Compound	Symmetry	System	Method	Remark	Mean electron effective mass [electron masses]	experimental value
Ti2N2O	Imm2	on the lattice of Ge2N2O	r2SCAN meta-GGA	-	0.61	-
LiBiTe<sub>2</sub>	R-3m	-	GGA-PBE	-	0.16	-
chalcostibite-type CuSbSe<sub>2</sub>	-	-1.5% biaxial strain in the (001) plane	GGA-PBEsol	-	0.49	-
SnGe<sub>2</sub>SiO<sub>8</sub>	Cmm2	-1% biaxial strain in the (001) plane	vdW-DF-cx	-	0.23	-
Cd<sub>6</sub>S<sub>3</sub>Se<sub>2</sub>Te	Cm	-	DFT-LDA	doubtful: the gap is so narrow that the bands may be inverted	0.06	-
InGaAlAs3	Imm2	-	PBEsol+D3(BJ)	-	0.04	-
TiSiO<sub>4</sub>	P-3m1	-	DFT-LDA	-	1.22	-
ScAlGa<sub>2</sub>N<sub>4</sub>	Pm	-	r2SCAN+D3(BJ)	-	0.28	-
TaVO<sub>5</sub>	P2<sub>1</sub>/m	-	SCAN	doubtful	3.32	-
GeHf<sub>3</sub>O<sub>8</sub>	C2	+1.12% shear strain between [001] and [010]	WC	-	0.81	-
InGa<sub>4</sub>Al<sub>3</sub>N<sub>8</sub>	Cm	-	r2SCAN meta-GGA	-	0.21	-
wurtzite InP	-	+3% uniaxial strain along [0001]	GGA-PBE	doubtful: the gap is so narrow that the bands may be inverted	0.03	InP (P63mc): electron mass 0.078 m_e (nanostructure, along c, magneto-photoluminescence up to 29 T)
MgZnSiO<sub>4</sub>	Imma	-	PBE+D3(BJ)	-	0.33	-
PbCdSe2	R-3m	+3% biaxial strain in the (0001) plane	GGA-PBEsol	doubtful: the gap is so narrow that the bands may be inverted	0.18	-
KNbS<sub>3</sub>	R3m	-	GGA-PBE	-	0.43	-
BaCaHf<sub>2</sub>O<sub>6</sub>	Fm-3m	-	GGA-PBEsol	-	0.47	-
Cd2HgF6	C2/m	-	GGA-PBEsol	-	0.35	-
In<sub>2</sub>GaAlO<sub>6</sub>	Cm	-1% biaxial strain in the (001) plane	GGA-PBEsol	-	0.22	-
WMoS4	P-6m2	+1% uniaxial strain along [11-20]	GFN1-xTB (tight binding)	doubtful: it relaxed to a cell whose proportions differ from the given one's by over 8%	0.84	-
GaAl<sub>3</sub>O<sub>6</sub>	Cm	+0.8% uniaxial strain along [001]	GGA-PBEsol	-	0.35	-
SnSiS<sub>4</sub>	P-4m2	-	r2SCAN+rVV10	-	0.34	-
ScAlO<sub>3</sub>	R3c	-	r2SCAN meta-GGA	doubtful	2.71	-
thortveitite-type In<sub>2</sub>Si<sub>2</sub>O<sub>7</sub>	-	-	rev-vdW-DF2	-	0.35	-
AlB<sub>3</sub>N<sub>4</sub>	Pmm2	at 6 GPa	rev-vdW-DF2	-	0.89	-